First-principles data

crystal	symmetry	system	theory	result	experiment
CoFe	C2/m	-	DFT (PBEsol)	lattice constant a 8.782 Å; lattice constant b 2.425 Å; lattice constant c 4.203 Å; density 9.685 g/cm³; mean distance to the nearest neighbour 2.376 Å; β of the conventional cell 118.4 °	CoFe (wairauite, Pm-3m): density = 8.23 g/cm³ (calculated from X-ray cell)
Pd2Pt6In	Imm2	+0.75% biaxial strain in the (100) plane	DFT (r2SCAN)	lattice constant a 3.890 Å; lattice constant b 8.495 Å; lattice constant c 8.506 Å; density 17.70 g/cm³; mean distance to the nearest neighbour 2.780 Å; shortest distance from In to its first shell of neighbours 2.783 Å	-
MnK2S2	Ibam, orthorhombic	under uniaxial strain of -0.75% in the [100] direction	DFT (r2SCAN)	lattice constant a 6.813 Å; lattice constant b 12.71 Å; lattice constant c 6.284 Å; density 2.407 g/cm³; mean distance to the nearest neighbour 2.733 Å; shortest distance from S to its first shell of neighbours 2.439 Å	MnK2S2 (Ibam): a = 6.932, b = 12.636, c = 6.179 Å (diffraction, on the paper's own axes)
Hf2SSeTe2	Pmm2, orthorhombic	-	DFT (r2SCAN)	lattice constant a 3.824 Å; lattice constant b 12.23 Å; lattice constant c 7.469 Å; density 6.877 g/cm³; mean distance to the nearest neighbour 2.621 Å; shortest distance from Se to its first shell of neighbours 2.514 Å	-
Hf4MgN5	I4/m, tetragonal	-	DFT (r2SCAN)	lattice constant a 7.092 Å; lattice constant c 4.470 Å; density 11.94 g/cm³; mean distance to the nearest neighbour 2.223 Å; shortest distance from Mg to its first shell of neighbours 2.222 Å; longest distance from Mg to its first shell of neighbours 2.235 Å	-
ZrHfSTeSe2	Pm, monoclinic	under biaxial strain of -0.75% in the (100) plane	r²SCAN+D3(BJ)	lattice constant a 6.380 Å; lattice constant b 3.758 Å; lattice constant c 6.512 Å; density 6.248 g/cm³; mean distance to the nearest neighbour 2.631 Å; shortest distance from Te to its first shell of neighbours 2.882 Å	-
C2Cl16Si6	P-1, triclinic	at 1.5 GPa	HSE06+D3	lattice constant a 8.317 Å; lattice constant b 8.723 Å; lattice constant c 8.872 Å; density 2.291 g/cm³; mean distance to the nearest neighbour 1.978 Å; shortest distance from Si to its first shell of neighbours 1.895 Å	-
MoIrNi	P21/m	-1% biaxial strain in the (001) plane	DFT (r2SCAN)	lattice constant a 4.565 Å; lattice constant b 4.269 Å; lattice constant c 4.669 Å; density 14.48 g/cm³; mean distance to the nearest neighbour 2.576 Å; shortest distance from Ni to its first shell of neighbours 2.567 Å	-